First-principles data

Zr3SiN [Cmcm] | HSE | calculated band gap: 0.00 eV
Lu2Pt2O7 [Fd-3m] | GGA-PBEsol | onset of strong absorption (10 per μm): 2.881 eV | reflectance at 589 nm: 26.67 % | refractive index at 589 nm: 3.135 | extinction coefficient at 589 nm: 0.059 | refractive index at 193 nm: 1.887
HRhS2 [Pmn2_1], (010) in-plane biaxial strain of -0.8% | HSE06+D3 | longest distance from Rh to its first shell of neighbours: 2.362 Å | strain normal to the (010) plane: 0.976 %
BaCaAl2Bi4 [Imma] | GGA-PBEsol | volume: 29.1 Å³/atom
V6O [P-31m] | r²SCAN | density: 6.172 g/cm³ | mean distance to the nearest neighbour: 1.984 Å | lattice constant a: 4.646 Å | lattice constant c: 4.629 Å | mean distance from the V site to its first shell of neighbours: 1.984 Å
Ti6InSn [Pmm2] | PET-OMAD-S (machine-learned potential) | energy of formation: -0.26 eV/atom
MoPt3 [P6_3/mmc] | r²SCAN | bulk modulus: 285 GPa
Ta2V2Cr7FeMo4 [I-42m] | GGA-PBEsol | density of states within about 0.4 eV of the Fermi level: 0.753 states/eV per atom | spin polarisation near the Fermi level: 8.62 % | largest spin moment on one atom: 0.696 μB
ReMoVSe5Te [Cm], +5.4% shear, axes [010] and [100] | LDA (remark: doubtful: the k-points may have missed a band edge, or a crossing of bands) | calculated band gap: 0.69 eV
MoP [P-6m2], +2.4% shear, axes [11-20] and [0001] | r²SCAN | density of states within about 0.2 eV of the Fermi level: 0.376 states/eV per atom | mean Fermi velocity: 6.343 10⁵ m/s | energy relative to the unstrained cell: 4.578 meV/atom | shear stress: 4.221 GPa
LuSc2ZnN [P4/mmm] | r²SCAN | lowest optical phonon at the zone centre (negative if imaginary): 110.2 cm⁻¹
RuPdSi4 [R-3m] | optB88-vdW | density of states within about 0.2 eV of the Fermi level: 0.360 states/eV per atom
NdRh2Cd [Pmma] | HSE (remark: 4f levels left out) | calculated band gap: 0.00 eV
LaSc6GaN8 [C2/m] | r²SCAN | density: 5.003 g/cm³ | mean distance to the nearest neighbour: 2.161 Å | lattice constant a: 10.35 Å | lattice constant b: 4.671 Å | lattice constant c: 8.998 Å | β of the conventional cell: 115.7 °
Zn4ScAlO7 [P63/mmc] | GGA-PBEsol | mean electron mass: 0.28 m_e
ψ-Au3In2 | TPSS (remark: doubtful: it includes the strain energy of another functional's geometry) | energy of formation: -0.13 eV/atom
Ba3W2O9 [R-3m], pressure: 1.5 GPa | MGGAC | calculated smallest direct gap: 3.397 eV
MnCo3 [P6_3/mmc] | WC (remark: doubtful: it includes the strain energy of another functional's geometry) | energy relative to the R-3m structure: 3.97 meV/atom
Cs2KCrBrCl5 [I4mm] | r²SCAN | energy of formation: -1.97 eV/atom
Pt16BiP [C2/m] | GGA-PBEsol | energy of formation: 0.01 eV/atom
Zn3P2O8 [P-1], -1.5% uniaxial strain along [010] | r2SCAN+D4 | volume: 11.0 Å³/atom; vs experimental value: unstrained Zn3P2O8 (C2/c): volume = 12.80 Å³/atom (diffraction)
CS14 [R-3m], +1.5% biaxial strain in the (0001) plane | HSE06+D3 | strain normal to the (0001) plane: -0.835 %
Zn2SiO4-II | GGA-PBEsol | lowest optical phonon at the zone centre (negative if imaginary): 101.9 cm⁻¹ | mean electronic relative permittivity: 3.471 | long-wavelength refractive index (mean over directions): 1.863 | birefringence (extraordinary less ordinary index): -0.023; vs experimental value: Zn2SiO4 (willemite): refractive index = 1.691 (natural mineral); Zn2SiO4 (willemite, R-3): size of the birefringence = 0.03 (at 589 nm)
Cu3In2Sb [Amm2] | SevenNet-0 (machine-learned potential) (remark: without LO-TO splitting) | top optical phonon: 173 cm-1
C2H7N3O2 [P-1], pressure: 2 GPa | MS1 | hole mass (harmonic mean over directions): 3.113 m_e
VPd3 [P6_3/mmc] | WC | density of states within about 0.2 eV of the Fermi level: 0.914 states/eV per atom | largest spin moment on one atom: 1.136 μB
YRh4Si6 [I-42m] | rev-vdW-DF2 | density of states within about 0.4 eV of the Fermi level: 0.315 states/eV per atom
CrAl [Fd-3m], (110) in-plane biaxial strain of +3% | GGA-PBEsol | volume: 13.1 Å³/atom
Hf2Mg2C [R-3m] | LDA | energy of formation: -0.38 eV/atom
dhcp Al, (0001) in-plane biaxial strain of +1.5% | LDA | lowest optical phonon at the zone centre (negative if imaginary): 84.59 cm⁻¹
YScCu2O4 [P-3m1], -3.6% biaxial (0001) strain at constant perpendicular cell length | r²SCAN | mean distance to the nearest neighbour: 1.887 Å | shortest distance from Y to its first shell of neighbours: 2.195 Å | longest distance from Y to its first shell of neighbours: 2.195 Å
Ti2InN MAX phase, (0001) in-plane biaxial strain of +3% | GGA-PBEsol | density of states within about 0.2 eV of the Fermi level: 0.550 states/eV per atom | energy relative to the unstrained cell: 14.41 meV/atom | mean in-plane stress, positive in tension: 6.250 GPa